First-principles data

[vdW-DF-C09] Ta3Se2 (I4/mmm): DOS near E_F (about ±0.4 eV) = 0.517 states/eV per atom
[r²SCAN] CaCd3O4 (Pm-3m): crystallographic density D_x = 6.952 g cm⁻³, ⟨d_NN⟩ = 2.362 Å, lattice parameter a = 4.724 Å, ⟨d⟩ from the Ca site to its 6 NNs = 2.362 Å
[SevenNet-0 (machine-learned potential)] Na2ZnO2 (R-3m), in the unit cell of Na2NiO2: frequency of the lowest Γ-point optical mode (negative values denote imaginary frequencies) = 78.19 cm-1
[r²SCAN+D3(BJ)] 1T-hafnium diselenide, under uniaxial strain of -2.4% in the [11-20] direction: lattice parameter a = 3.735 Å, cell length c = 6.224 Å, crystallographic density D_x = 7.542 g cm⁻³, ⟨d_NN⟩ = 2.648 Å, shortest Se nearest-neighbour distance = 2.648 Å, maximum first-shell bond length around selenium = 2.668 Å; vs experiment: unstrained HfSe2 (P-3m1): a = 3.747 Å, density 7.46 g/cm³
[MACE-MPA-0+D3(BJ) (machine-learned potential)] Bi2OS2 (P4/nmm), -3% biaxial strain parallel to (110): V/N = 20.5 Å³/atom
[AM05] In6AlAs6Sb (R3m) (remark: doubtful: it includes the strain energy of another functional's geometry): formation energy per atom = -0.19 eV/atom
[BLYP] SrCu2Te2 (I4/mmm), under uniaxial strain of +1.2% in the [100] direction: calculated smallest valence-to-conduction band gap at the same k-point = 0.610 eV
[PBEsol] ordered Sn0.5Ge0.2Si0.3 (Imm2) (remark: without LO-TO splitting): highest-frequency Γ mode without LO–TO splitting = 395 cm-1
[PBEsol] VGa (Cmcm): V/N = 13.7 Å³/atom
[r²SCAN] LaYSn2 (P4/mmm): crystallographic density D_x = 6.709 g cm⁻³, ⟨d_NN⟩ = 3.205 Å, lattice parameter a = 4.064 Å, cell length c = 6.972 Å, ⟨d⟩ from the Sn site to its 13 NNs = 3.546 Å
[r²SCAN] Y6In2GaP3 (C2/m), +1% biaxial strain parallel to (010), zero out-of-plane strain: ⟨d_NN⟩ = 2.889 Å, shortest Y nearest-neighbour distance = 2.778 Å, maximum first-shell bond length around yttrium = 3.225 Å
[PBE0] BeTe (beryllium telluride) (P4_2/mnm): calculated E_g = 3.36 eV; vs experiment: BeTe (F-43m): band gap 2.8 eV
[HISS+SOC] BaO2 (barium peroxide) (I4_1/amd) (remark: doubtful: the run may have ended in a false, metastable or unconverged electronic or spin state): calculated smallest valence-to-conduction band gap at the same k-point = 0.274 eV
[PBEsol] TiAgAl2 (P4mm): elastic stiffness constant C13 = 101.5 GPa, elastic stiffness constant C33 = 109.4 GPa, elastic stiffness constant C44 = 76.96 GPa, Hill-averaged Poisson ratio = 0.354, longitudinal wave velocity of the polycrystalline aggregate = 5.332 km s⁻¹, transverse acoustic velocity v_T in polycrystalline form = 2.534 km s⁻¹
[HSE06] Cs2SrZn2S4 (C2/m): calculated smallest valence-to-conduction band gap at the same k-point = 3.415 eV
[PBEsol] ordered Sc0.5Al0.5N (R-3m): Debye characteristic temperature from elastic data = 964.0 K
[LDA] YLa (P-6m2): calculated E_g = 0.00 eV; vs experiment: YLa (phase not stated): band gap 0 eV (a metal, no gap)
[LDA] TaP (I41md), -0.8% biaxial strain in the (001) plane (remark: without LO-TO splitting): highest-frequency Γ mode without LO–TO splitting = 416 cm-1; vs experiment: unstrained TaP (I41md): highest zone-centre phonon 411 cm⁻¹ (single crystal, Raman at room temperature)
[r²SCAN] AlSb (aluminum antimonide), -3.6% biaxial strain parallel to (001), zero out-of-plane strain: frequency of the lowest Γ-point optical mode (negative values denote imaginary frequencies) = 340.3 cm-1
[r²SCAN+rVV10] Ti3N2 (R3m): V/N = 11.2 Å³/atom
[PET-OMAD-S (machine-learned potential)] CdHg2ZnTe4 (R3m) (remark: without LO-TO splitting): highest-frequency Γ mode without LO–TO splitting = 180 cm-1
[LDA] double perovskite strontium aluminum tantalate: calculated E_g = 3.57 eV
[r²SCAN] Ir (iridium), uniaxial ε_[110] = +1.6%, ε_⊥ = 0: ⟨d_NN⟩ = 2.718 Å, shortest Ir nearest-neighbour distance = 2.718 Å, maximum first-shell bond length around iridium = 2.762 Å
[r²SCAN] HfThF8 (I-4m2): V/N = 13.9 Å³/atom